Calculated properties

fluorite-type SiO2 was studied in GW (G0W0@PBE), where its theoretical minimum direct band gap equals 3.496 eV. In experiments on SiO2 (P42/mnm), the optical gap is 8.75 eV (single crystal, 290 K, optical absorption threshold).
Within r2SCAN meta-GGA, rock salt YS is found to have an electron-phonon mass enhancement parameter λ of 0.742 and an electron mean free path λ (300 K) of 4.030 nm.